According to PET-OMAD-S+D3(BJ) (machine-learned potential), Mg4SnSi3N8 (P3m1) has a shear modulus (Hill average) of 77.31 GPa, a Young's modulus (Hill average) of 198.6 GPa, an elastic constant C11 of 271.6 GPa, an elastic constant C12 of 109.5 GPa, an elastic constant C13 of 83.44 GPa and an elastic constant C33 of 285.0 GPa.
According to DFT-LDA, the Sn(Sb) defect in Li2RuSb2 (No. 63) (x_Sn = 12.5%) has a density of states within about 0.4 eV of the Fermi level of 0.505 states/eV per atom.
According to GGA-PBEsol, YCuZn2 (No. 225) has a volume of 16.5 Å³ per atom.
According to GGA-PBEsol, ordered MgAl0.5In0.5 (No. 10) has a lattice constant a of 5.153 Å, a lattice constant b of 3.159 Å and a lattice constant c of 5.546 Å.
At the r²SCAN+rVV10 level, the (101) surface of CuAl2-type Zr2Fe (10.4 Å thick film) shows a density of states within about 0.2 eV of the Fermi level of 1.093 states/eV per atom.
According to GGA-PBEsol, the Ru(i)^× defect in Co2NiRuSi8 (No. 69) (24-atom simulation cell) has a largest shift of a host atom of 0.138 Å.
At the r²SCAN level, the (110) surface of cubic BP (9.6 Å thick film) shows an ionization potential of 5.78 eV.
According to r²SCAN, Mg3ZnCd2O6 (No. 6) has a density of 4.799 g/cm³, a mean distance to the nearest neighbour of 2.003 Å, a lattice constant a of 5.805 Å, a lattice constant b of 3.324 Å, a lattice constant c of 8.233 Å and a β of the conventional cell of 90.31 °.
According to DFT-LDA, the (110) surface of thortveitite-type In2Ge2O7 (C2/m) (10.5 Å film) has a calculated smallest direct gap of 1.696 eV. Experimentally, bulk In2Ge2O7 (C2/m) has a band gap of 4.43 eV.
At the GGA-PBEsol level, CsHgBr3 (No. 221) (remark: doubtful) shows a volume of 34.1 Å³ per atom. In experiments on it, the volume is 38.42 Å³/atom (diffraction).
At the GGA-PBEsol level, the (100) surface of PtPdSi2 (No. 31) (5.3 Å thick film) shows a surface energy of 1.65 J/m².
According to GGA-PBEsol, a (10-10) surface slab of CdSe (roughly 15 Å in thickness, outermost Se sites occupied by Te) has a calculated band gap of 0.59 eV.
According to GGA-PBE, the Pb(Ti) defect (next to 6 C) in Ti2CN (No. 166) (x_Pb = 6.25%) has a density of states within about 0.4 eV of the Fermi level of 0.310 states/eV per atom.
At the r²SCAN level, the (110) surface of PtNiSi2 (No. 99) (9.2 Å thick film) (remark: doubtful: the cells may differ in a second way, such as a distortion that only some of them made, so their differences needn't come from the stated change) shows a density of states within about 0.2 eV of the Fermi level of 0.191 states/eV per atom.
At the r²SCAN level, the (110) surface of TaVC2 (P4/mmm) (6.5 Å film) (remark: doubtful: it includes the strain energy of another functional's geometry) shows a surface energy of 1.47 J/m².
According to PET-OMat-S (machine-learned potential), TaSnSe4 (No. 10) (remark: doubtful: it includes the strain energy of another functional's geometry) has a formation energy of -0.53 eV per atom.